Simulation summary

## tetragonal LiGaO2 (lithium metagallate) (P4/mmm), +1.6% strain applied along the [001] axis
PBEsol+D3(BJ) results
electron effective mass m*: 0.15 m_e

## tetragonal Sr2NbZrO6 (P4/mmm)
MACE-MPA-0 (machine-learned potential) results
V/N: 14 Å^3/atom

## tetragonal IrAl2 (P4/mmm)
MACE-MPA-0 (machine-learned potential) results
V/N: 17 Å^3/atom

## trigonal K2LiFeF6 (P-3m1)
PBE results
ΔEf: -2.6 eV atom⁻¹

## tetragonal La2ScYO6 (P4/mmm)
PET-OMat-S (machine-learned potential) results
remark: without LO-TO splitting
top zone-centre optical mode: 737 1/cm

## monoclinic NaIn (C2/m)
PBE results
V/N: 28 Å^3/atom
experimental value: NaIn (Fd-3m): volume 24.63 Å³/atom (diffraction)

## rhombohedral ordered Sc0.5In0.5N (R-3m), (10-10) biaxial strain, ε = +1%
PBE results
remark: without LO-TO splitting
top zone-centre optical mode: 554 1/cm

## orthorhombic PdNiSi2 (Pmn2_1)
PW91 results
electronic density of states near the Fermi level (within about 0.2 eV): 0.267 states/eV per atom

## TiAl2 (Cmmm)
PBE results
electronic density of states near the Fermi level (within about 0.2 eV): 0.433 states/eV per atom

## YScTa2O8 (C2)
PBE results
remark: doubtful
electron effective mass m*: 1.41 m_e

## TiNi2Ag (Fm-3m)
EAM (force field) results
remark: without LO-TO splitting
top zone-centre optical mode: 248 1/cm

## PbO (plumbous oxide), freestanding sheet, +2% uniaxial strain along the shortest lattice vector, other dimensions fixed
PBE+D3(BJ) results
EA: 2.1 eV

## Li3VTe4 (Pm-3m)
PBEsol results
theoretical density: 4.723 g/cm3
nearest-neighbor distance averaged over all atoms: 2.947 Å
lattice constant a: 5.893 Å
mean distance d_avg of the 6 nearest atoms from the V site: 2.947 Å

## rhombohedral ZrTi2Nb2N5 (R3m)
r²SCAN+rVV10 results
remark: doubtful
electronic density of states near the Fermi level (within about 0.2 eV): 0.383 states/eV per atom

## monoclinic SnSi2O6 (C2), cell parameters taken from GeSi2O6
HSE06@PBE results
calculated bandgap: 5.1 eV

## rhombohedral Ni4AgCuSn2 (R-3m), +2.4% strain applied along the [1-100] axis
LDA results
electronic density of states near the Fermi level (within about 0.2 eV): 0.589 states/eV per atom

## CuSe2 (Pa-3)
PET-OMat-S (machine-learned potential) results
V/N: 19 Å^3/atom
experimental value: CuSe2 (Pnnm): volume 20.40 Å³/atom (diffraction)

## orthorhombic MoB4 (molybdenum tetraboride) (Immm)
PBEsol results
V/N: 8 Å^3/atom

## monoclinic ordered Sb2S1.5Te1.5 (C2/m), -1.2% strain applied along the [001] axis
PBE+D3(BJ) results
lattice constant a: 20.24 Å
unit cell dimension b: 4.083 Å
cell length c: 6.822 Å
theoretical density: 5.710 g/cm3
nearest-neighbor distance averaged over all atoms: 2.765 Å
smallest first-neighbour distance of sulfur: 2.588 Å

## monoclinic CuInW2O8 (P2)
PBE results
calculated bandgap: 0.5 eV

## trigonal TiNb3Al2C2 (P3m1), (0001) biaxial strain, ε = +2.4%
LDA results
electronic density of states near the Fermi level (within about 0.2 eV): 0.436 states/eV per atom

## Sn3SeTe2 (P-3m1), -1.2% biaxial strain in the (0001) plane
PBE results
remark: without LO-TO splitting
top zone-centre optical mode: 140 1/cm

## monoclinic CdSn3O4 (Cm), cell parameters taken from CdZn3O4
PBE results
nearest-neighbor distance averaged over all atoms: 2.060 Å
mean distance d_avg of the 4 nearest atoms from the Sn site: 2.176 Å

## CdCl2 (cadmium dichloride), freestanding sheet, biaxial strain ε∥ = -1%
vdW-DF2 results
energy relative to the unstrained structure: 1.110 meV/atom
avg. in-plane σ2D (tension > 0): -0.405 N/m

## Al4TeSeS2 (Fmm2)
MACE-MPA-0 (machine-learned potential) results
remark: doubtful: it relaxed to a cell whose proportions differ from the given one's by over 8%; without LO-TO splitting
top zone-centre optical mode: 433 1/cm

## tetragonal HgZnSiSe4 (I-4)
PW91 results
V/N: 27 Å^3/atom

## rhombohedral ordered SnS0.5Se0.5 (R-3m)
PBE results
remark: without LO-TO splitting
top zone-centre optical mode: 180 1/cm

## rhombohedral K2CaC2O6 (R-3m), +4.5% strain applied along the [1-100] axis
PBEsol+D3 results
electron effective mass m*: 1.12 m_e

## tetragonal Hf2ZrTiO8 (I-42m), +1.6% strain applied along the [100] axis
PET-OMAD-S (machine-learned potential) results
energy relative to the unstrained structure: 2.481 meV/atom
applied uniaxial stress (σ > 0 for tension): 4.703 GPa

## orthorhombic ordered GaP0.5As0.5 (Pmn2_1), (001) biaxial strain, ε = +2%
r2SCAN results
V/N: 22 Å^3/atom

## HgZn2Te3 (P63mc)
PBEsol results
remark: doubtful: the gap is so narrow that the bands may be inverted
hole effective mass mh* harmonically averaged over directions: 0.086 m_e

## hexagonal TaMoS4 (P-6m2), (0001) biaxial strain, ε = -0.75%
LDA results
V/N: 17 Å^3/atom